Simulation summary

hybrid DFT (HSE06) run on W2S3Se (P2/m), free-standing 2D crystal, 1-layer-thick film finished: calculated electronic band gap = 2.38 eV
DFT-PBEsol run on Y2GaAlN4 (P2/m), Ti_Ga defect, substitution level 1/4 (remark: doubtful) finished: energy of substitution = -3.13 eV
PET-OMat-S (machine-learned potential) run on (010) SrGa2Al2 surface (C2/m), d_slab = 6.6 Å finished: surface energy σ = 0.69 J m-2
DFT (r2SCAN) run on 4H-Ge (P63/mmc), (0001) surface, 20.0 Å film, hydrogen-capped finished: IP = 4.45 eV
HSE06@PBE run on HgPSe3 (C2/c), free-standing 2D crystal, number of layers: 2 finished: electron affinity χ = 4.22 eV
DFT-PBEsol run on HfTiTa2Nb2C6 (P3m1) finished: a-axis length = 3.147 Å, lattice constant c = 15.39 Å
DFT-PBEsol run on (010) SrTaNO2 surface (Pmc21), d_slab = 5.7 Å finished: calculated electronic band gap = 2.72 eV; vs measured: bulk SrTaNO2 (alloy, I4/mcm): band gap = 2.16 eV (diffuse reflectance)
MS2 run on cubic BaSnO3 (Pm-3m), neutral Sn vacancy, 40-atom cell (remark: doubtful: the moment doesn't fit the electron count, so bands are partly filled on this k-mesh) finished: total spin magnetic moment of the cell = 3.698 μB, maximum local spin moment = 0.326 μB
DFT-PBEsol run on NbMo (Cmmm), (100) surface, 11.3 Å film (remark: doubtful: it includes the strain energy of another functional's geometry) finished: surface energy σ = 3.39 J m-2
DFT-PBEsol run on (11-20) HfNbC2 surface (R-3m), d_slab = 9.7 Å (remark: doubtful: it includes the strain energy of another functional's geometry) finished: surface energy σ = 3.63 J m-2
SevenNet-l3i5+D3(BJ) (machine-learned potential) run on (11-20) ScIn2GaN4 surface (R-3m), d_slab = 4.8 Å finished: surface energy σ = 1.96 J m-2
rev-vdW-DF2 run on TaNbC (P3m1), (11-20) surface, 7.8 Å film (remark: doubtful: it includes the strain energy of another functional's geometry) finished: surface energy σ = 3.58 J m-2